{"formula": "α-gallia", "sg": "R-3c, no. 167", "xc": "GFN1-xTB (tight binding)", "volume per atom [Å3/atom]": 10.4, "measured": "Ga2O3 (C2/m): volume 10.44 Å³/atom (273 K, diffraction)"}
{"formula": "LiCd2GaSe4", "sg": "I-42m", "xc": "r2SCAN", "directionally averaged hole effective mass (harmonic mean) [m0]": 0.397}
{"formula": "InScSe2", "sg": "P4/mmm", "xc": "PBEsol", "lowest zone-center optical phonon frequency (negative if imaginary) [cm-1]": 46.85}
{"formula": "SrCa2Te3", "sg": "P-3m1", "xc": "HSE06", "remark": "doubtful: it includes the strain energy of another functional's geometry", "ΔH_f [eV/atom]": -1.87}